Calculated properties

formula  symmetry  case  functional  remark  result  experiment
Lu2Hf2O7  C2/m  -  hybrid DFT (HSE06)  -  calculated energy gap 5.76 eV  -
KNi4O8  R-3m  -  r2SCAN+U  the magnetic order is undecided  net magnetization 0.08 Bohr magnetons per atom  -
YZr2VO8  I-42m  -  DFT (r2SCAN)  -  bulk modulus 167 GPa  -
Ba7Bi2V6O25  P1  -  hybrid DFT (HSE06)  -  calculated minimum direct energy gap 4.04 eV  -
NaCe2Y5Th2N10  P3m1  compare: mixture  LDA against the same mixture relaxed again  -  E(compound) − E(competing-phase mixture) in DFT-LDA 68 meV/atom  -
NaAg3HfTe4  P-43m  (100) surface  DFT (r2SCAN)  -  E_vac − E_VBM 4.40 eV  -
Sr4SnSe2S3  R-3m  -  DFT (r2SCAN)  -  density 4.24 g cm⁻³; energy above the convex hull of competing phases 31 meV/atom; E_coh per atom 4.45 eV/atom  -
NaIr2Si2  P4/nmm  -  DFT (r2SCAN)  -  enthalpy of formation -0.64 eV/atom  -
spinel ZnFe2O4  Fd-3m  -  r2SCAN+U  -  modulus of elasticity in shear 75 GPa; modulus of elasticity 198 GPa  shear modulus = 62.5 GPa (single crystal, Hill average of ultrasonic elastic constants of Watanabe et al.)
Ac2TeSe  R-3m  -  r2SCAN+rVV10  -  enthalpy of formation -1.97 eV/atom  -
Pd7Tl  P4/mmm  -  DFT (r2SCAN)  -  average volume per atom 15.7 Å³ per atom  -
CsKSi2  P23  -  hybrid DFT (HSE06)  -  calculated energy gap 1.69 eV  -
Cu18Au6TlTe  Cmcm  -  DFT (r2SCAN)  -  calculated energy gap 0.00 eV  -
LaAg7Zn5  Imm2  -  DFT (r2SCAN)  -  net magnetization 0.00 Bohr magnetons per atom  -
Li8Zn2As2Se3  R-3m  -  r2SCAN+rVV10  -  enthalpy of formation -1.08 eV/atom  -
Zn2SnO2  P2/m  -  r2SCAN+rVV10  -  enthalpy of formation -1.22 eV/atom  -
CsBI4  F-43m  -  hybrid DFT (HSE06)  -  calculated energy gap 3.07 eV  -
(11-23) Ti9O2N4 surface  P-3c1  -  DFT (r2SCAN)  -  surface energy σ 2.06 J/m²  -
(010) NaSn2I5 surface  Cmcm  -  DFT (r2SCAN)  -  surface energy σ 0.09 J/m²  -
(331) MnAuSn surface  F-43m  -  DFT (r2SCAN)  -  surface energy σ 1.01 J/m²  -
Ge9Se16F4  P1  -  r2SCAN+rVV10  -  bulk modulus 18 GPa  -
AgBi16Zr15O56  P1  -  hybrid DFT (HSE06)  -  calculated energy gap 1.27 eV  -
CaSi2S5  I-42d  -  DFT (r2SCAN)  -  enthalpy of formation -1.15 eV/atom  -
Ti2GeSi3  Amm2  (001) surface  DFT (r2SCAN)  on the Si side of (001), next to Si and Ti  dissociative chemisorption energy of H2 with fragments on neighbouring sites at the r²SCAN level 0.42 eV  -
Co3SbTe3Se2  P2_1  -  DFT (r2SCAN)  -  enthalpy of formation -0.21 eV/atom  -
BaAg2SiSe4  P3_121  -  r2SCAN+rVV10  -  average volume per atom 26.7 Å³ per atom  -
TiTa4Si2Sb  I4/mcm  -  DFT (r2SCAN)  -  average volume per atom 16.6 Å³ per atom  -
CsAlO2  Fd-3m  -  DFT (r2SCAN)  -  density 4.75 g cm⁻³; energy above the convex hull of competing phases -162 meV/atom; E_coh per atom 5.26 eV/atom  -
TaP  I41md  (112) surface  the study of adsorption in BEEF-vdW (on RPBE's structures)  -  Bayesian error estimate σ for the adsorption energy of nitrogen (BEEF-vdW) 0.23 eV  -
(110) MgRuAl2 surface  Fm-3m  -  DFT (r2SCAN)  -  E_vac − EF 3.87 eV  -
PbSiC2  P3m1  -  DFT (r2SCAN)  -  density 7.65 g cm⁻³; energy above the convex hull of competing phases 986 meV/atom; E_coh per atom 4.84 eV/atom  -
ScVSi  P4/nmm  -  DFT (r2SCAN)  -  average volume per atom 16.6 Å³ per atom  -